| compound | space group | experiment | functional | theoretical minimum direct band gap [eV] |
|---|---|---|---|---|
| rock-salt NaF | - | band gap = 11.6 eV (NaCl structure) | HSEsol | 8.567 |
| SiO2 | P6222 | SiO2 (P42/mnm): optical gap = 8.75 eV (single crystal, 290 K, optical absorption threshold) | HSE06 | 7.573 |